revPBE gives In2O3 (Pnma) an E_f of -1.20 eV/atom. In the lab, In2O3 (Ia-3) shows a formation enthalpy of -925.8 kJ/mol (298 K, Kubaschewski thermochemical tables).

GGA-PBEsol gives Ni6PtFe (#25) (ε_biax = -1% in the (001) plane) a calculated electronic band gap of 0.00 eV.